First-principles data

orthorhombic Cr<sub>2</sub>B, +4.5% uniaxial strain along [100], other dimensions held / r²SCAN+rVV10 / calculated E<sub>g</sub>: 0.0 eV; vs lab value: unstrained Cr2B (Fddd): band gap 0 eV (a metal, no gap)
Cd4SeTeS2 (space group Amm2), +1.6% biaxial strain in the (100) plane / DFT-PBEsol (remark: doubtful: the gap is so narrow that the bands may be crossed or inverted) / calculated lowest direct bandgap: 0.116 eV
tetragonal AuGaSnSe<sub>4</sub> (gold gallium tin selenide) (space group I-4) / DFT-r2SCAN / V/N: 27 Å3/atom
monoclinic C<sub>5</sub>H<sub>8</sub>N<sub>4</sub>O<sub>4</sub> (space group Cc) / rVV10 (remark: without LO-TO splitting) / maximum zone-center phonon frequency (no LO-TO splitting): 3460 cm⁻¹
Sc2BiSbO8 (space group Cmmm) / r²SCAN+rVV10 / orientationally averaged effective hole mass (harmonic average): 1.678 m_e
monoclinic Ni-Ru compound Ni<sub>2</sub>Ru (space group P2/m), on the lattice of Ni2Cu / DFT-r2SCAN / D(E) averaged from about 0.2 eV below to about 0.2 eV above E<sub>F</sub>: 1.357 states/eV per atom
rhombohedral Pt-Cu compound Pt<sub>3</sub>Cu<sub>4</sub> (space group R3m), +3% biaxial strain in the (10-10) plane, other dimensions held / DFT-r2SCAN / D(E) averaged from about 0.2 eV below to about 0.2 eV above E<sub>F</sub>: 0.492 states/eV per atom / strain energy: 30.77 meV per atom / mean in-plane normal stress in the tension-positive convention: 11.52 GPa
Nb2MoIr (space group Fm-3m) / DFT-r2SCAN / elastic stiffness c44: 97.79 GPa / ν<sub>H</sub>: 0.323 / isotropic aggregate V<sub>P</sub>: 5.649 km/s / v<sub>t</sub> (polycrystal): 2.890 km/s / Debye characteristic temperature from elastic data: 379.9 K
rhombohedral Hf-Nb-Mo compound Hf<sub>2</sub>NbMo<sub>3</sub> (space group R-3m), +2% biaxial strain in the (0001) plane / DFT-HSE06 / calculated E<sub>g</sub>: 0.0 eV
rhombohedral Pt-Cu-Al compound Pt<sub>2</sub>Cu<sub>4</sub>Al (space group R3m) / EAM (force field) (remark: without LO-TO splitting) / maximum zone-center phonon frequency (no LO-TO splitting): 277 cm⁻¹
γ-Ni<sub>3</sub>Mo / DFT-r2SCAN / formation energy per atom: -0.1 eV per atom
tetragonal TaP (tantalum phosphide) (space group I4<sub>1</sub>md) / DFT (LDA) / bulk modulus B<sub>0</sub>: 228 GPa; vs lab value: bulk modulus 225 GPa (synchrotron XRD in a diamond anvil cell)